compound, space group, lab value, theory, volume [Å³/atom]
triclinic C₁₀H₆Cl₂N₂O₄, P-1, "volume = 12.31 Å³/atom (275 K, diffraction)", HSE06+D3, 12.0